Computed values

BaSrAgBi (space group F-43m) (+2% biaxial strain in the (111) plane) was studied in HSE, where its V/N equals 36.3 A^3/atom.

Measurements on MoCl3 (C2/c) find a volume of 22.32 Å³/atom (diffraction). Within LAK, cubic molybdenum(III) chloride (MoCl3) (space group Pm-3m, cubic) is found to have a V/N of 28.4 A^3/atom.

Within Stillinger-Weber (force field), monoclinic ordered CdS0.2Se0.2Te0.6 (space group Cm, monoclinic) (+3% biaxial strain in the (001) plane) is found to have a V/N of 31.7 A^3/atom.

Measurements on In2Te3 (F-43m) find a volume of 35.18 Å³/atom (diffraction). Bi2Te3-type In2Te3 (space group R-3m) was studied in BEEF-vdW, where its V/N equals 33.0 A^3/atom.

Within GGA-PBEsol, monoclinic Cu2ZnSnS3Se (space group Cc, monoclinic) is found to have a V/N of 20.3 A^3/atom.

Experiment gives ZnTe (F-43m) a volume of 28.08 Å³/atom (diffraction). hexagonal zinc telluride (ZnTe) (space group P6422, hexagonal) was studied in HSE, where its V/N equals 26.1 A^3/atom.

trigonal LuAgMo2O8 (space group P-3m1, trigonal) (at 15 GPa) was studied in r²SCAN, where its V/N equals 13.8 A^3/atom.

triclinic C4H20B4I2N2O6 (space group P-1, triclinic) (at 3 GPa) was studied in MACE-MPA-0+D3(BJ) (machine-learned potential), where its V/N equals 9.5 A^3/atom.

C6H3Cl3 (space group C2/c) (-1.6% biaxial strain in the (001) plane) was studied in rVV10, where its V/N equals 13.9 A^3/atom.

Experimentally, TeO2 (P41212) has a volume of 14.66 Å³/atom (diffraction). TeO2 (space group Ima2) was studied in GGA-PBEsol, where its V/N equals 16.2 A^3/atom.

Pb2CaNAs (space group P4/mmm) was studied in MS2, where its V/N equals 22.8 A^3/atom.

YZrNO2 (space group I212121) (at 8 GPa) was studied in HSE, where its V/N equals 12.7 A^3/atom.